Simulation summary

formula	space group	case	functional	remark	atomic volume [Å3/atom]	experiment
Al2O6SrZr	R32, No. 155	12 GPa	PBEsol	-	10	-
Mg3O4Zn	I4/mmm, No. 139	-	PBE	-	10	-
TmNi2Si2	I4/mmm	-	PBE	-	15	-
W4MoC5	Cm	-	MACE-MPA-0 (machine-learned potential)	-	10	-
Ag2Mg	Immm, No. 71	-2.25% uniaxial deformation along [001]	LDA	-	16	-
Ge5Si	P3m1, No. 156	-1% isotropic strain within the (0001) plane	PBEsol	-	22	-
Ir2B3C	Pmn21	-	PBE	-	10	-
rhombohedral perovskite lanthanum aluminate	-	-	MACE-MPA-0+D3(BJ) (machine-learned potential)	-	11	volume = 11.05 Å³/atom (diffraction)
TaAs	P63mc	-	PBEsol	-	18	-
CaLaNi2S6	Fm-3m	-	PBEsol	-	18	-
2H-tungsten disulfide	P63/mmc, No. 194	+3% isotropic strain within the (0001) plane	LDA	-	18	unstrained WS2 (P63/mmc): volume = 17.68 Å³/atom (diffraction)
CoTa	Pm-3m, No. 221	-	EAM (force field)	not the ground state	14	-